Simulation summary

[r2SCAN] Fe3Co4Si (I4/mmm, tetragonal): bulk modulus K = 209 GPa
[r2SCAN] Ba2Au3Pb5 (Ibam, orthorhombic): volume per atom = 30.2 Å³ per atom
[r2SCAN] LiNb5Ru6 (Immm, orthorhombic): bulk modulus K = 232 GPa
[r2SCAN] Fe2CoB2 (Cmmm, orthorhombic): enthalpy of formation = -0.18 eV per atom
[r2SCAN] ZnRu4O10 (P4_2/mnm, tetragonal): magnetic moment per atom = 0.00 μB per atom
[r2SCAN] Ru2VIn (P4/mmm): magnetic moment per atom = 0.00 μB per atom
[r²SCAN+rVV10] C2HN7O6 (P2_1/c, monoclinic), (100) surface plane: surface energy = 0.21 J/m2
[RPBE] Ca2ScPt7As3 (I-4m2, tetragonal), (001) surface plane (remark: on the Ca side of (001), next to Ca and Pt): final-state energy E_FS for O2 dissociation (adjacent fragments, RPBE) = -4.60 eV
[r2SCAN] MgAg7Zn4 (P-1, triclinic): D_calc = 8.86 g/cm^3, formation energy with respect to competing phases = 21 meV atom⁻¹, cohesive energy of the solid = 2.36 eV per atom, electronic density of states at the Fermi level N(E_F) = 0.24 per eV per atom
[r2SCAN] Ca2AgIn (Pmma, orthorhombic): volume per atom = 26.6 Å³ per atom
[r2SCAN] ZrHg (P4/mmm, tetragonal) (remark: the magnetic order is undecided): highest magnetic moment on any atom = 0.50 Bohr magnetons, net magnetization = 0.00 T, modulus of the electron spin polarization P(E_F) = 0.00 %, energy of the lowest non-ferromagnetic order relative to the ferromagnetic state = -2 meV per magnetic atom
[r2SCAN] Sc2Zn3Ga3 (Pmmm, orthorhombic), interstitial F (F_i): partial atomic volume of a single added F atom = 17.8 Å³, Δμ_tot of the cell upon incorporation of a single F atom = 0.00 Bohr magnetons
[the study of a defect (r²SCAN, against HSE06's band edges)] ZnIn4P4S (R3m, rhombohedral), interstitial Na (Na_i): E_f(defect) at E_F = (E_V + E_C)/2 for the most favorable chemical potentials = 0.01 eV, interstitial E_f at E_F = E_g/2 (elemental chemical potential) = -1.01 eV
[r2SCAN] Y2CoNi5 (R3m): bulk modulus K = 137 GPa
[r²SCAN with spin-orbit coupling] ordered Hg0.25Cd0.75Te (P-43m, cubic): valley splitting at the valence band maximum (r2SCAN) = 0.000 meV
[r2SCAN] BaAl11 (I4_1/amd, tetragonal), (110) surface plane: surface energy = 0.83 J/m2
[r2SCAN] α-ThSi2-type LaSi2, (112) surface plane: E_vac − E_F = 3.69 eV
[a search for hops corrected in HSE06 (with a learned potential, which alone relaxed some or all structures)] Sc4V2O9 (P-3c1, trigonal): HSE06-calculated migration energy E_m of H_i along the easiest route = 0.734 eV
[r2SCAN] DyRu2P2 (I4/mmm): volume per atom = 15.5 Å³ per atom
[r²SCAN, against HSE06's band edges] orthorhombic LaYO3 (Pnma), interstitial O: E_C − E_D = 6.00 eV, acceptor charge transition level referenced to the VBM = 2.18 eV, ionisation energy of the defect's deepest level with respect to the closer band edge = 2.18 eV
[DD-r²SCANH with spin-orbit coupling] LaMgAl3O7 (Cmm2, orthorhombic): calculated electronic band gap = 7.25 eV
[r²SCAN+rVV10] RbBiTe2 (R-3m, rhombohedral): volume per atom = 38.2 Å³ per atom
[r²SCAN, against HSE06's band edges] Al2CTe (I-42d, tetragonal), interstitial P (P_i): E_C − E_D = 0.15 eV, ionisation energy of the defect's deepest level with respect to the closer band edge = 0.52 eV
[r²SCAN+rVV10] MgSnBi2 (I-42d, tetragonal), (114) surface plane: surface energy = 0.54 J/m2
[HSE06] SrPrCuSe3 (Pnma, orthorhombic) (remark: 4f levels left out): calculated electronic band gap = 1.82 eV
[r2SCAN] Nd2Ir (Pnma, orthorhombic), (001) surface plane: E_vac − E_F = 2.57 eV
[DD-RSH-CAM with spin-orbit coupling] SrCaP2 (P-62m): calculated DD-RSH-CAM minimum direct gap minus fundamental gap = 0.67 eV
[r²SCAN+rVV10] Sc6Sn2O (Fm-3m): enthalpy of formation = -1.16 eV per atom
[G0W0@r²SCAN (with r²SCAN's spin-orbit coupling added)] GaAsSe3 (Cmc21): calculated minimum direct band gap (G0W0+SOC) = 1.95 eV, calculated direct QP gap minus fundamental QP gap (G_0W_0, SOC included) = 0.36 eV
[r2SCAN] cubic CeO2, (111) surface plane: IP = 6.57 eV [expt.: CeO2 (Fm-3m): ionisation energy = 7.7 eV (film, (111) face, photoelectron spectroscopy)]
[r²SCAN+rVV10 with the RPA's correction] Ruddlesden-Popper Ba2ZrO4, neutral O vacancy (V_O): RPA-corrected E_f(V_X) for the most electronegative element X = 6.84 eV
[r²SCANh] Cu2Mg28AlSbO32 (Cmmm): volume per atom = 9.5 Å³ per atom